Zr2GeN (space group P63/mmc); PET-OMat-S (machine-learned potential); arithmetic mean of the Voigt and Reuss shear moduli 69.42 GPa; modulus of elasticity (Hill average) 180.7 GPa; C11 219.2 GPa; C12 108.6 GPa; C13 121.5 GPa; C33 227.2 GPa
Sr2ZnO2Br2 (space group C2/m, No. 12); MACE-MPA-0 (machine-learned potential); atomic volume 22.4 A^3/atom
Cs2YLuS4 (space group P-3m1); r2SCAN meta-GGA; atomic volume 28.4 A^3/atom
Heusler NbCo2Al (space group Fm-3m, No. 225); LAK; calculated band gap Eg 0.00 eV
InVO4 (space group Pnc2, No. 30); DD-PBE0; calculated minimum direct band gap 3.981 eV
Y4AsS3 (space group I4/mmm); r2SCAN meta-GGA; heat of formation -2.21 eV atom⁻¹
Pt3Pd (space group I4/mmm, No. 139), (001) biaxial strain, ε∥ = +3%, ε⊥ = 0; HSE06 hybrid DFT; softest optical mode frequency at q = 0 (negative if unstable) -26.87 cm-1
CaAg2In (space group Fm-3m, No. 225); DFT (PBEsol) (remark: without LO-TO splitting); highest phonon wavenumber at q = 0 (without LO–TO splitting) 203 cm-1
GaAlN2 (space group R-3m, No. 166), 9 GPa; HSE06+BSE; index of refraction n at a wavelength of 589 nm accounting for electron-hole attraction 2.401
hexagonal diamond Si, (0001) biaxial strain, ε = +1.5%; HSE06 hybrid DFT; calculated band gap Eg 0.98 eV; vs experiment: unstrained Si (4-layer polytype, P63/mmc): band gap 1.2 eV (optical transmission)
CdO (space group P63/m, No. 176); HSE06 hybrid DFT; calculated minimum direct band gap 1.486 eV; vs experiment: CdO (Fm-3m): smallest direct gap 2.22 eV (polycrystal, optical, degenerate n-type, annealed at 800 C, Burstein shifted, photocurrent spectroscopy)
In5As4Sb (space group R3m, No. 160); PET-MAD-S 1.6 (machine-learned potential); arithmetic mean of the Voigt and Reuss shear moduli 22.97 GPa; modulus of elasticity (Hill average) 60.11 GPa; C11 87.58 GPa; C12 36.89 GPa; C13 31.28 GPa; C33 96.34 GPa
Ba3STe2 (space group P-3m1, No. 164); ωB97X; calculated minimum direct band gap 7.119 eV
TaCuAl (space group Imma); HSE06 hybrid DFT; electronic density of states near the Fermi level (within about 0.2 eV) 0.399 states/eV per atom
RbScC2S4O2 (space group P-1); r2SCAN+D3(BJ)-ATM; one-third of the trace of the high-frequency dielectric tensor 4.404; mean long-wavelength refractive index 2.099
CdSnO3 (space group Cmcm); N12; atomic volume 12.0 A^3/atom